When AlB2-type VB2 (space group P6/mmm) is calculated with HSE06+D3, the cell length a is 2.945 angstrom and the cell parameter along the c axis is 2.936 angstrom. In experiments on it, a = 3.006, c = 3.056 Å.
We ran PBE0 on Na3Sn2ClF6 (space group R-3c) and found that its calculated band-gap energy is 5.06 eV. In the lab, Na3Sn2ClF6 (R-3c) shows a band gap of 3.88 eV (UV-vis-NIR diffuse reflectance).
We ran r2SCAN+rVV10 on HoPt<sub>3</sub> (space group Pm-3m) and found that its mean atomic volume is 16.7 Å3/atom. Experimentally, it has a volume of 16.71 Å³/atom (diffraction).
We ran PBEsol on ZrTe3O8 (space group Ia-3) and found that its mean atomic volume is 14.9 Å3/atom. Measurements on it find a volume of 15.06 Å³/atom (293 K, diffraction).
We ran r2SCAN on NbS<sub>2</sub>Cl<sub>2</sub> (space group C2/m) and found that its mean atomic volume is 23.0 Å3/atom. As measured, it has a volume of 21.90 Å³/atom (diffraction).
We ran r2SCANh on chalcopyrite AgGaS2 (space group I-42d) and found that its electronic part of the relative permittivity (ε<sub>el</sub>) is 5.82. When AgGaS2 (I-42d) is measured, the electronic permittivity is 5.7 (chalcopyrite).
We ran r2SCAN on parawollastonite-type CdSiO<sub>3</sub> and found that its heat of formation is -2.36 eV per atom. When CdSiO3 (P21/c) is measured, the formation enthalpy is -1189 kJ/mol (monoclinic, 298 K).
When Zn3In2S6 (space group P3m1) is calculated with HSE06+D3, the cell length a is 3.847 angstrom and the cell parameter along the c axis is 17.911 angstrom. As measured, it has a = 3.87, c = 18.9 Å (X-ray diffraction).
When CsCl-type LuPd (space group Pm-3m) is calculated with B3LYP, the cell length a is 3.480 angstrom. In the lab, LuPd (Pm-3m) shows a = 3.415 Å (CsCl type).
When Zn<sub>2</sub>Mo<sub>3</sub>O<sub>8</sub> (space group P6<sub>3</sub>mc) (lattice parameters and atomic positions from r2SCAN+U) is calculated with QSGW, the calculated band-gap energy is 3.48 eV. In the lab, it shows a band gap of 1.55 eV (single crystal, photoelectrochemical photocurrent spectrum).
We ran revPBE+D3 on defect chalcopyrite ZnGa2Se4 (space group I-4) and found that its calculated minimum direct band gap is 1.64 eV. In experiments on ZnGa2Se4 (I-4), the band gap is 2.2 eV (defect chalcopyrite, 298 K, approximate).
When wurtzite-derived Zn<sub>2</sub>PN<sub>3</sub> (using the r²SCAN-relaxed structure) is calculated with G₀W₀@r2SCAN, the calculated band-gap energy is 4.43 eV. Measurements on it find a band gap of 3.8 eV (powder, 295 K, diffuse reflectance).
We ran r2SCANh on vacancy-ordered double perovskite Cs<sub>2</sub>SnBr<sub>6</sub> (geometry: r2SCAN-rVV10) and found that its calculated band-gap energy is 2.32 eV.
We ran vdW-DF2 on AlH<sub>3</sub> (space group R-3c) and found that its cell length a is 4.662 angstrom and its cell parameter along the c axis is 11.850 angstrom. Experiment gives it a = 4.449, c = 11.804 Å (powder).
When Cs2Ag2TiS4 (space group P42/mcm) is calculated with rVV10, the mean atomic volume is 28.0 Å3/atom. In experiments on it, the volume is 27.35 Å³/atom (153 K, diffraction).
We ran AM05 on AuIn2 (space group Fm-3m) and found that its mean atomic volume is 23.3 Å3/atom. In the lab, it shows a volume of 22.91 Å³/atom (diffraction).